Volume: theory against experiment

### NpCuPO (P4/nmm)
| source | value | notes |
|---|---|---|
| LDA | 13.57 Å³/atom | calculated |
| GGA-PBEsol | 13.88 Å³/atom | calculated |
| r²SCAN | 14.83 Å³/atom | calculated |
| MACE-MPA-0 (machine-learned potential) | 14.78 Å³/atom | calculated |
| GGA-PBE | 14.61 Å³/atom | calculated |
| expt. | 14.57 Å³/atom | 100 K, diffraction |

### NiSb2O4 (P42/mbc)
| source | value | notes |
|---|---|---|
| r²SCAN+U+rVV10 | 14.82 Å³/atom | calculated |
| HSE | 15.17 Å³/atom | calculated |
| r²SCAN+U | 15.12 Å³/atom | calculated |
| PBE+U | 15.63 Å³/atom | calculated |
| r²SCAN | 15 Å³/atom | calculated |
| expt. | 14.79 Å³/atom | diffraction |

### GdAg2In (Fm-3m)
| source | value | notes |
|---|---|---|
| PET-OMat-S (machine-learned potential) | 21.88 Å³/atom | calculated |
| GGA-PBE | 22.03 Å³/atom | calculated |
| GGA-PBEsol | 20.72 Å³/atom | calculated |
| r²SCAN | 21.39 Å³/atom | calculated |
| expt. | 21.12 Å³/atom | diffraction |

### β-LaYbS3
| source | value | notes |
|---|---|---|
| r²SCAN | 23.95 Å³/atom | calculated |
| SOGGA | 22.6 Å³/atom | calculated |
| r²SCAN+rVV10 | 23.62 Å³/atom | calculated |
| expt. | 23.58 Å³/atom | diffraction |

### TbIrGe2 (Immm)
| source | value | notes |
|---|---|---|
| r²SCAN | 18.97 Å³/atom | calculated |
| expt. | 18.68 Å³/atom | diffraction |

### C8H8Cd2N16 (P21/c)
| source | value | notes |
|---|---|---|
| r²SCAN+rVV10 | 10.93 Å³/atom | calculated |
| expt. | 11.20 Å³/atom | 293 K, diffraction |

### TaIr (Pmma)
| source | value | notes |
|---|---|---|
| GGA-PBEsol | 15.62 Å³/atom | calculated |
| r²SCAN | 15.85 Å³/atom | calculated |
| HSE | 15.78 Å³/atom | calculated |
| SevenNet-l3i5 (machine-learned potential) | 16.18 Å³/atom | calculated |
| GGA-PBE | 16.13 Å³/atom | calculated |
| expt. | 15.47 Å³/atom | diffraction |

### C28H32CdO9 (C2)
| source | value | notes |
|---|---|---|
| r²SCAN+D3(BJ) | 9.068 Å³/atom | calculated |
| HSE06+D3 | 9.223 Å³/atom | calculated |
| r²SCAN+rVV10 | 9.01 Å³/atom | calculated |
| MACE-MPA-0+D3(BJ) (machine-learned potential) | 9.838 Å³/atom | calculated |
| rVV10 | 9.167 Å³/atom | calculated |
| expt. | 9.73 Å³/atom | 295 K, diffraction |

### C4H12Cl4S2Zr (Cc)
| source | value | notes |
|---|---|---|
| r²SCAN+rVV10 | 14.06 Å³/atom | calculated |
| expt. | 14.42 Å³/atom | 120 K, diffraction |

### CuSeO4·H2O (P-1)
| source | value | notes |
|---|---|---|
| r²SCAN+rVV10 | 10.27 Å³/atom | calculated |
| r²SCAN+U | 10.69 Å³/atom | calculated |
| r²SCAN | 10.73 Å³/atom | calculated |
| expt. | 10.67 Å³/atom | diffraction |

### Tb4N2Se3 (C2/m)
| source | value | notes |
|---|---|---|
| r²SCAN | 23.15 Å³/atom | calculated |
| r²SCAN+rVV10 | 22.89 Å³/atom | calculated |
| GGA-PBE | 23.47 Å³/atom | calculated |
| expt. | 23.02 Å³/atom | diffraction |

### TiAu2 (I4/mmm)
| source | value | notes |
|---|---|---|
| LDA | 16.07 Å³/atom | calculated |
| GGA-PBE | 17.22 Å³/atom | calculated |
| GGA-PBEsol | 16.42 Å³/atom | calculated |
| r²SCAN | 16.87 Å³/atom | calculated |
| PBE0 | 16.93 Å³/atom | calculated |
| expt. | 16.74 Å³/atom | diffraction |

### C10H14N2O6 (C2)
| source | value | notes |
|---|---|---|
| r²SCAN+rVV10 | 8.29 Å³/atom | calculated |
| expt. | 9.14 Å³/atom | 163 K, diffraction |

### C18H10Cl2N2 (P21/c)
| source | value | notes |
|---|---|---|
| r²SCAN+D3(BJ) | 10.06 Å³/atom | calculated |
| rVV10 | 10.09 Å³/atom | calculated |
| r²SCAN+rVV10 | 9.96 Å³/atom | calculated |
| HSE06+D3 | 10.52 Å³/atom | calculated |
| expt. | 10.05 Å³/atom | 113 K, diffraction |

### C6H20Br2N2O2 (P-1)
| source | value | notes |
|---|---|---|
| r²SCAN+rVV10 | 8.8 Å³/atom | calculated |
| expt. | 9.42 Å³/atom | 293 K, diffraction |

### KB3N2H12 (Cmcm)
| source | value | notes |
|---|---|---|
| r²SCAN | 9.95 Å³/atom | calculated |
| expt. | 9.32 Å³/atom | 298 K, diffraction |